Calculated properties

crystal	symmetry	case	functional	remark	theoretical band gap [eV]	experimental value
AgLiCl₂	R3̄m, No. 166	-3% [0001] uniaxial strain	PBE+D3(BJ)	-	2.71	-
Cu₄Nb₂TiTa	P4mm, No. 99	at 16 gigapascals	TPSS	-	0.00	-
cubic germanium monotelluride	Fm3̄m, No. 225	-	HSE06 hybrid DFT	-	0.74	GeTe (R3m): optical gap = 0.8 eV (crystalline, approximate absorption edge, probably Burstein-shifted above the true gap)
ZrWO5	C2	C2 order	DFT (PBE)	-	1.58	-
alpha-Si3N4	P31c	-0.8% biaxial strain in the (0001) plane	DFT (PBEsol)	-	4.70	unstrained Si3N4 (P31c): optical gap = 5.6 eV (powder, diffuse reflectance edge)
VZr	Cmmm, No. 65	-	DFT (PBE)	not the ground state	0.00	-
NaN3	C2/m	at 4.5 GPa	GW (G₀W₀@PBE)	-	7.84	-
AlInSb₂	R3m, No. 160	-	HSE06@PBE	-	0.77	-
SnSiO4	Cmmm	+0.5% uniaxial strain along [001]	HSE06@PBE	-	3.64	-
Ga₄N₃P	Imm2, No. 44	-	PBE+D3(BJ)	-	0.30	-
Nb₂ZnCdS₇	C2, No. 5	under biaxial strain of -1.5% in the (001) plane	optB88-vdW	-	0.69	-
Sc₂YN₃	P3̄m1, No. 164	under biaxial strain of -2.4% in the (0001) plane	SCAN	-	0.26	-
ZrSiC₂	P6₃mc, No. 186	-	PBE0	-	2.16	-
gallium orthovanadate	Cmmm, No. 65	-	GW (G₀W₀@PBEsol)	-	1.60	-
Ba2ZrTiO6	Fm-3m	-1.2% uniaxial strain along [001]	DFT (PBEsol)	-	2.34	unstrained Ba2ZrTiO6 (alloy, Pm-3m): band gap = 3.3 eV (diffuse reflectance)
GeSi3O8	C2	-1% biaxial strain in the (001) plane	HSE06@PBE	-	6.61	-
CuAu-ordered Ga₂PAs	-	-	DFT (PBEsol)	-	1.04	Ga2PAs (alloy, F-43m): band gap = 2.0 eV (300 K)
NbTaO₅	Pm, No. 6	-	HSE06@PBE	-	3.60	-
InB₄Sb₅	Cm, No. 8	-	DFT-LDA	-	0.00	-
Zn₃MgO₄	P4̄3m, No. 215	[001] axis strained by +3%, remaining dimensions unchanged	HSE06 hybrid DFT	-	2.81	Zn3MgO4 (alloy, P63mc): band gap = 3.83 eV (film, optical absorption)
4H-zinc(II) sulfide	-	-	HSE06@PBE	-	3.45	band gap = 3.85 eV (4H)
SnSrO₂	P2₁/m, No. 11	-	r2SCAN meta-GGA	-	1.98	-
ZrHf₃O₈	I4̄2m, No. 121	-3% [001] uniaxial strain	PW91	-	4.08	-
B2NP	R3m	-1% biaxial strain in the (0001) plane	B3LYP	-	1.74	-
GaIn₂PAs₂	P3m1, No. 156	-	HSEsol	-	0.62	-
VPt3Te8	P2/m	-	r2SCAN meta-GGA	-	0.00	-
MoWS6	P4mm	-	DFT (PBE)	-	0.00	-
matlockite-type SrFBr	-	-	GW (G₀W₀@PBE)	-	7.42	-
Mg₂ScSe₃F	P6̄m2, No. 187	under biaxial strain of -1.5% in the (0001) plane	HSE06 hybrid DFT	-	2.46	-
MoSeTe	-	atomically thin sheet, +0.75% equibiaxial in-plane strain	AM05	doubtful: the gap is so narrow that the bands may be crossed or inverted	0.11	-
ScMgKN₂	P4̄m2, No. 115	+1.6% [001] uniaxial strain	GW (G₀W₀@PBE)	-	2.55	-
2H-tungsten(IV) selenide	-	[0001] axis strained by -4.5%, remaining dimensions unchanged	GW (G₀W₀@PBE)	-	0.95	unstrained WSe2 (P63/mmc): band gap = 1.21 eV (indirect, bulk)